[PBEsol+DMFT] GdMnRuGe2 (I-4m2), +1% biaxial strain in the (001) plane: highest long-lived on-site d-electron moment in the paramagnetic (PM) phase = 2.745 Bohr magnetons, maximum equal-time d-shell moment = 3.094 Bohr magnetons
[PET-OMat-S (machine-learned potential)] Ge2In2S5 (P-3m1) (remark: doubtful: it includes the strain energy of another functional's geometry): formation energy = -0.38 eV atom⁻¹
[r2SCAN] CdGaHf4N2 (P-6m2): cell volume per atom = 16.0 Å³ per atom
[PET-OMAD-S (machine-learned potential)] AlIn3Pt4 (I4/mmm): ν_H = 0.402, aggregate compressional wave velocity V_P = 3.736 km s⁻¹, transverse wave speed c_T in a polycrystalline solid = 1.513 km s⁻¹, elastic Debye temperature θ_D = 199.4 K
[HSE06+D3] C10H4N2S2 (P-1), -0.5% biaxial strain in the (010) plane: cell volume per atom = 12.8 Å³ per atom; vs experimental value: unstrained C10H4N2S2 (P-1): volume = 12.78 Å³/atom (173 K, diffraction)
[BEEF-vdW] GaInN2Sc4 (P-6m2): formation energy = -1.17 eV atom⁻¹
[r2SCAN] CdSe5Sn4 (I4/mmm): electronic density of states near the Fermi level (within about 0.2 eV) = 0.033 states/eV per atom
[PBEsol] InAlAs2 (P3m1): formation energy = -0.28 eV atom⁻¹
[MACE-MPA-0 (machine-learned potential)] bcc V, -1% equibiaxial strain in (111): total energy per atom referenced to zero strain = 0.399 meV/atom, average in-plane stress (σ_xx + σ_yy)/2 (tensile > 0) = -0.548 GPa
[PET-OMat-S (machine-learned potential)] AgIr7 (Fmm2): cell volume per atom = 14.9 Å³ per atom
[HSE06] NiOs2PdSn4Ta4 (I-4), +1.5% equibiaxial strain in (001): unit-cell parameter a = 6.231 Å, lattice constant c = 12.11 Å, density ρ = 12.32 g/cm³, average distance from each atom to its closest neighbor = 2.621 Å, shortest Pd–neighbor distance in the first coordination shell = 2.678 Å, longest Pd bond length in the first coordination shell = 2.722 Å
[r2SCAN+rVV10] Al3Ga3S6Se2Te (Cm), +3% equibiaxial strain in (001): average electron effective mass = 0.29 m₀
[HSE06] Sr2IrGe (R3m): bulk modulus = 26 GPa
[mTASK] Mg3N4W (C2/m), +1% biaxial strain parallel to (001), zero out-of-plane strain: computed min. direct gap = 3.629 eV
[r2SCAN] FNbO3Tl2 (I4mm) (remark: doubtful): direction-averaged hole mass m_h (harmonic mean) = 1.681 m₀
[AM05] AsB4P2Sb (Pm) (remark: doubtful: the gap is so narrow that the bands may be inverted): average electron effective mass = 0.31 m₀
[r2SCAN] CrCu2GaO4 (P-3m1), parallel magnetic moments: net magnetization = 0.38 μB/atom
[DD-r2SCANH] Ge2O8TiZr (I-4), +2.4% equibiaxial strain in (001): computed E_gap = 4.43 eV
[r2SCAN] MgHf3N (Pm-3m): bulk modulus = 148 GPa
[r2SCAN+rVV10] CrGa3 (I4/mmm), constrained to the CrAl3 lattice: net magnetization = 0.66 μB/atom
[r2SCAN] IrN2 (P21/c): unit-cell parameter a = 4.854 Å, unit cell dimension b = 4.914 Å, lattice constant c = 4.894 Å, density ρ = 13.17 g/cm³, average distance from each atom to its closest neighbor = 1.631 Å, β (conventional cell) = 108.0 deg
[PBEsol] AlGaIn2N4 (P4/mmm), constrained to the ScIn2AlN4 lattice: electronic density of states near the Fermi level (within about 0.2 eV) = 0.132 states/eV per atom
[PET-OMat-S (machine-learned potential)] HgPbTe2 (P4/mmm): cell volume per atom = 31.8 Å³ per atom
[r2SCAN+rVV10] Cu4NbRu (F-43m): electronic density of states near the Fermi level (within about 0.2 eV) = 0.555 states/eV per atom